Simulation summary

RbKBrI (space group P4/mmm, no. 123) (biaxial ε∥ = +1.2%, (001) plane) was studied in GGA-PBE, where its unit-cell edge length a equals 5.071 angstrom, its c-axis length equals 7.183 angstrom, its mass per unit volume equals 2.979 g/cc, its average nearest-neighbor distance equals 3.586 angstrom, its distance from bromine to the closest atom in its first coordination shell equals 3.586 angstrom and its distance from Br to its farthest first-shell neighbor equals 3.591 angstrom. LaCoO3 (space group Imma, no. 74) (biaxial ε∥ = -1.5%, (010) plane) was studied in GGA-PBEsol, where its unit-cell edge length a equals 5.257 angstrom, its lattice constant b equals 7.700 angstrom, its c-axis length equals 5.354 angstrom, its mass per unit volume equals 7.534 g/cc, its average nearest-neighbor distance equals 2.004 angstrom and its distance from cobalt to the closest atom in its first coordination shell equals 1.894 angstrom. Experiment gives unstrained LaCoO3 (perovskite, R-3c) a density of 7.3 g/cm³ (from unit-cell volume). Within GGA-PBEsol, Ga7AlN8 (space group P3m1, no. 156) is found to have a unit-cell edge length a of 3.173 angstrom, a c-axis length of 20.65 angstrom, a mass per unit volume of 5.786 g/cc, an average nearest-neighbor distance of 1.934 angstrom, a distance from aluminum to the closest atom in its first coordination shell of 1.895 angstrom and a distance from Al to its farthest first-shell neighbor of 1.919 angstrom. ErSmMn3Co14 (space group R3m, no. 160) was studied in GGA-PBE, where its unit-cell edge length a equals 8.433 angstrom and its c-axis length equals 12.15 angstrom. Within r²SCAN, Pb2HfZrO6 (space group P4mm) (+0.8% biaxial strain in the (110) plane) is found to have a unit-cell edge length a of 5.843 angstrom, a c-axis length of 4.260 angstrom, a mass per unit volume of 8.908 g/cc, an average nearest-neighbor distance of 2.133 angstrom, a distance from hafnium to the closest atom in its first coordination shell of 1.976 angstrom and a distance from Hf to its farthest first-shell neighbor of 2.284 angstrom. Within GGA-PBE, α-K2CO3 (space group P6_3/mmc, no. 194) (+1.5% [0001] uniaxial strain) is found to have a unit-cell edge length a of 5.769 angstrom, a c-axis length of 7.242 angstrom, a mass per unit volume of 2.199 g/cc, an average nearest-neighbor distance of 1.808 angstrom, a distance from potassium to the closest atom in its first coordination shell of 2.717 angstrom and a distance from K to its farthest first-shell neighbor of 2.907 angstrom. In the lab, unstrained K2CO3 (monoclinic, P21/c) shows a density of 2.43 g/cm³ (given as specific gravity). In the lab, unstrained K2CO3 (α, P63/mmc) shows a = 5.7, c = 7.31 Å (823 K). MoP (space group P6_3/mmc, no. 194) (-3% [1-100] uniaxial strain) was studied in GGA-PBEsol, where its unit-cell edge length a equals 3.138 angstrom, its c-axis length equals 12.84 angstrom, its mass per unit volume equals 7.557 g/cc, its average nearest-neighbor distance equals 2.420 angstrom, its distance from phosphorus to the closest atom in its first coordination shell equals 2.416 angstrom and its distance from P to its farthest first-shell neighbor equals 2.445 angstrom. Measurements on unstrained MoP (P-6m2) find a density of 7.5 g/cm³. GaBNSb (space group R3m, no. 160) (at 6 gigapascals) was studied in GGA-PBEsol, where its unit-cell edge length a equals 3.405 angstrom, its c-axis length equals 17.08 angstrom, its mass per unit volume equals 6.282 g/cc, its average nearest-neighbor distance equals 1.829 angstrom, its distance from nitrogen to the closest atom in its first coordination shell equals 1.534 angstrom and its distance from N to its farthest first-shell neighbor equals 1.534 angstrom. willemite-II Si3N4 (space group I-43d, no. 220) was studied in GGA-PBE, where its unit-cell edge length a equals 6.508 angstrom, its mass per unit volume equals 3.380 g/cc, its average nearest-neighbor distance equals 1.761 angstrom and its shortest interatomic distance involving Si equals 1.761 angstrom. When Si3N4 (hexagonal) is measured, the density is 3.2 g/cm³ (293 K). ZrSn3S4Se4 (space group P3m1, no. 156) (biaxial ε∥ = -1.2%, (0001) plane) was studied in PBE+D3(BJ), where its unit-cell edge length a equals 3.679 angstrom, its c-axis length equals 23.95 angstrom, its mass per unit volume equals 5.274 g/cc, its average nearest-neighbor distance equals 2.623 angstrom, its distance from sulfur to the closest atom in its first coordination shell equals 2.583 angstrom and its distance from S to its farthest first-shell neighbor equals 2.589 angstrom. Within GGA-PBEsol, BaSrTi2O6 (space group Amm2, no. 38) (biaxial ε∥ = +0.5%, (010) plane) is found to have a unit-cell edge length a of 7.885 angstrom, a lattice constant b of 5.574 angstrom, a c-axis length of 5.629 angstrom, a mass per unit volume of 5.593 g/cc, an average nearest-neighbor distance of 2.064 angstrom and a distance from titanium to the closest atom in its first coordination shell of 1.876 angstrom. Within GGA-PBEsol, MnTe (space group P63/mmc) (+1% biaxial strain in the (11-20) plane) is found to have a unit-cell edge length a of 3.995 angstrom, a c-axis length of 6.251 angstrom, a mass per unit volume of 7.075 g/cc, an average nearest-neighbor distance of 2.773 angstrom, a distance from manganese to the closest atom in its first coordination shell of 2.773 angstrom and a distance from Mn to its farthest first-shell neighbor of 3.126 angstrom. Experiment gives unstrained MnTe (hexagonal, P63/mmc) a density of 6 g/cm³ (298 K). Experiment gives unstrained MnTe (α, NiAs type, P63/mmc) a = 4.13, c = 6.672 Å (175 K). RhAl2 (space group Fm-3m, no. 225) was studied in GGA-PBEsol, where its unit-cell edge length a equals 5.819 angstrom, its mass per unit volume equals 5.288 g/cc and its average nearest-neighbor distance equals 2.520 angstrom. Within PBE+D3(BJ), Sb2Te3 (space group R-3m) (+0.5% biaxial strain in the (0001) plane) is found to have a unit-cell edge length a of 4.296 angstrom, a c-axis length of 29.67 angstrom, a mass per unit volume of 6.581 g/cc, an average nearest-neighbor distance of 3.040 angstrom, a distance from tellurium to the closest atom in its first coordination shell of 3.012 angstrom and a distance from Te to its farthest first-shell neighbor of 3.155 angstrom. When unstrained Sb2Te3 (tetradymite structure, R-3m) is measured, the density is 6.51 g/cm³ (from X-ray cell). When unstrained Sb2Te3 (trigonal, R-3m) is measured, a = 4.252 Å. Within r²SCAN, CaBe2As2 (space group P-3m1) is found to have a unit-cell edge length a of 3.879 angstrom, a c-axis length of 6.798 angstrom, a mass per unit volume of 3.898 g/cc and an average nearest-neighbor distance of 2.452 angstrom. When it is measured, a = 3.876 Å (Guinier powder X-ray diffraction). Within GGA-PBE, BaSrCuO3 (space group C2/m) (C2/m order with 56% unlike pairs) is found to have a unit-cell edge length a of 13.63 angstrom, a lattice constant b of 3.697 angstrom, a c-axis length of 8.156 angstrom, a mass per unit volume of 5.703 g/cc, an average nearest-neighbor distance of 2.199 angstrom and a β angle of the conventional unit cell of 107.5 °. SiGe (space group Iba2, no. 45) (biaxial ε∥ = +2.4%, (001) plane) was studied in GGA-PBEsol, where its unit-cell edge length a equals 6.931 angstrom, its lattice constant b equals 6.933 angstrom, its c-axis length equals 6.683 angstrom, its mass per unit volume equals 4.166 g/cc, its average nearest-neighbor distance equals 2.408 angstrom and its distance from silicon to the closest atom in its first coordination shell equals 2.408 angstrom. NbSiC2 (space group P3m1, no. 156) (-1.2% [0001] uniaxial strain) was studied in r²SCAN, where its unit-cell edge length a equals 3.216 angstrom, its c-axis length equals 16.26 angstrom, its mass per unit volume equals 4.960 g/cc, its average nearest-neighbor distance equals 1.953 angstrom, its distance from carbon to the closest atom in its first coordination shell equals 1.874 angstrom and its distance from C to its farthest first-shell neighbor equals 2.160 angstrom. Within GGA-PBE, Ni5Au3 (space group I4/mmm) is found to have a unit-cell edge length a of 5.470 angstrom, a c-axis length of 7.272 angstrom, a mass per unit volume of 13.50 g/cc, an average nearest-neighbor distance of 2.654 angstrom, a distance from nickel to the closest atom in its first coordination shell of 2.654 angstrom and a distance from Ni to its farthest first-shell neighbor of 2.735 angstrom. Within GGA-PBE, TiTaSiGe (space group Pmmm, no. 47) (+1% [100] uniaxial strain) is found to have a unit-cell edge length a of 3.651 angstrom, a lattice constant b of 4.658 angstrom, a c-axis length of 7.530 angstrom, a mass per unit volume of 8.545 g/cc, an average nearest-neighbor distance of 2.608 angstrom and a distance from germanium to the closest atom in its first coordination shell of 2.591 angstrom. Within rev-vdW-DF2, MoWTe4 (space group P-6m2, no. 187) is found to have a unit-cell edge length a of 3.549 angstrom, a c-axis length of 14.11 angstrom, a mass per unit volume of 8.524 g/cc and an average nearest-neighbor distance of 2.741 angstrom. Within GGA-PBEsol, Mg2CdZnO4 (space group P4/mmm, no. 123) (biaxial ε∥ = +1%, (110) plane) is found to have a unit-cell edge length a of 4.408 angstrom, a c-axis length of 4.446 angstrom, a mass per unit volume of 5.583 g/cc, an average nearest-neighbor distance of 2.204 angstrom, a distance from magnesium to the closest atom in its first coordination shell of 2.204 angstrom and a distance from Mg to its farthest first-shell neighbor of 2.223 angstrom. Within GGA-PBEsol, ZrTaTi2Si4 (space group Pmmm, no. 47) is found to have a unit-cell edge length a of 3.642 angstrom, a lattice constant b of 4.442 angstrom, a c-axis length of 7.576 angstrom, a mass per unit volume of 6.508 g/cc, an average nearest-neighbor distance of 2.611 angstrom and a distance from silicon to the closest atom in its first coordination shell of 2.593 angstrom. Within GGA-PBEsol, β-Sn3N4 (space group P6_3/m, no. 176) (+1% [0001] uniaxial strain) is found to have a unit-cell edge length a of 8.807 angstrom, a c-axis length of 3.469 angstrom, a mass per unit volume of 5.874 g/cc, an average nearest-neighbor distance of 2.032 angstrom, a distance from tin to the closest atom in its first coordination shell of 2.024 angstrom and a distance from Sn to its farthest first-shell neighbor of 2.064 angstrom. In the lab, unstrained Sn3N4 (γ, spinel, Fd-3m) shows a density of 7.42 g/cm³.